DFT results

orthorhombic SiSe<sub>2</sub> by vdW-DF-cx => mean atomic volume 27.3 A^3/atom [experiment: volume = 28.25 Å³/atom (diffraction)]
1T-HfTe<sub>2</sub> by optB86b-vdW => computed band gap E<sub>g</sub> 0.00 eV
L12 Zr<sub>3</sub>Al by optB86b-vdW => G<sub>iso</sub> 57.3 GPa, isotropic Young's modulus 145 GPa, isotropic Poisson ratio ν 0.268, single-crystal elastic constant C11 153 GPa, single-crystal elastic constant C12 79.8 GPa, single-crystal elastic constant C13 79.8 GPa [experiment: Young's modulus = 135 GPa (L1_2)]
B3 AlAs by r²SCAN => single-crystal elastic constant C33 117 GPa, single-crystal elastic constant C44 58.3 GPa, single-crystal elastic constant C66 58.3 GPa [experiment: C44 = 59.4 GPa (cubic, 298 K)]
7M-Ca<sub>2</sub>Ta<sub>2</sub>O<sub>7</sub> by BLYP => formation energy from the elements -3.22 eV atom⁻¹
wurtz-stannite Cu<sub>2</sub>MgSiS<sub>4</sub> by rev-vdW-DF2 => mean atomic volume 18.8 A^3/atom [experiment: volume = 18.83 Å³/atom (293 K, diffraction)]
monoclinic Li<sub>2</sub>In<sub>2</sub>GeSe<sub>6</sub> (space group #9) by SCAN => mean atomic volume 26.3 A^3/atom [experiment: volume = 25.68 Å³/atom (296 K, diffraction)]
NaB3O5 (space group P21/c) by revPBE+D3 => mean atomic volume 11.3 A^3/atom [experiment: volume = 11.12 Å³/atom (diffraction)]